DFT-PBE gives Lu2MnSe4 (Fd-3m) a largest atomic magnetic moment of 4.20 μ_B, a magnetization of 0.00 T and an energetic preference for ferromagnetism over the lowest-lying alternative ordering of -11 meV per magnetic atom.
r2SCAN+U gives monoclinic LiCoSbO₄ (No. 11) a largest atomic magnetic moment of 2.47 μ_B, a magnetization of 0.00 T and an energetic preference for ferromagnetism over the lowest-lying alternative ordering of -40 meV per magnetic atom.
DFT-PBE predicts that monoclinic SrCO₃ (No. 11) has an atomic volume of 13.9 A^3/atom. In experiments on SrCO3 (Pnma), the volume is 12.84 Å³/atom (diffraction).
DFT-r2SCAN predicts that tetragonal NaYbW₂O₈ (No. 82) has an E_f of -2.63 eV per atom.
DFT-HSE06 predicts that alpha-Sn (Fd-3m) has a theoretical electronic band gap of 0.00 eV. Experimentally, it has a band gap of 0.0 eV (α, 0 K).
r2SCAN+U gives monoclinic MnO₂ (No. 12) a total magnetic moment per atom of 0.60 Bohr magnetons per atom.
DFT-r2SCAN gives tetragonal Eu₅Nb₄VO₂₀ (No. 88) (remark: the magnetic order is undecided) a largest atomic magnetic moment of 5.97 μ_B and a magnetization of 0.91 T.
DFT-r2SCAN gives Ce3Al4Si6 (P-3m1) (remark: the magnetic order is undecided) a total magnetic moment per atom of 0.24 Bohr magnetons per atom.
HSE06 with spin-orbit coupling gives tetragonal CaBiO₂I (No. 107) a theoretical electronic band gap of 2.49 eV.
DFT-r2SCAN gives orthorhombic Ca₂AlSi₂ (No. 63) a compression modulus of 57 GPa.
r2SCAN+rVV10 gives Bi2HfO4Se (P4/mmm) a total magnetic moment per atom of 0.00 Bohr magnetons per atom.
DFT-r2SCAN predicts that monoclinic K₂CSe₃ (No. 15) has a mass density of 2.95 g/cm³, an energy above the convex hull of competing phases of 324 meV/atom and an E_coh of 3.29 eV per atom.
r2SCAN+rVV10 predicts that rhombohedral Pb₂LuNbO₆ (No. 146) has an E_f of -2.57 eV per atom.
DFT-r2SCAN predicts that triclinic Ca₂Fe₃O₈ (No. 2) has a largest atomic magnetic moment of 3.03 μ_B, a magnetization of 0.00 T and an energetic preference for ferromagnetism over the lowest-lying alternative ordering of -164 meV per magnetic atom.
DFT-r2SCAN gives tetragonal Li₂Mg (No. 139) an atomic volume of 20.3 A^3/atom.
r2SCAN+D4 predicts that rhombohedral Bi₂Ge₃Te₆ (No. 160) has a total magnetic moment per atom of 0.00 Bohr magnetons per atom.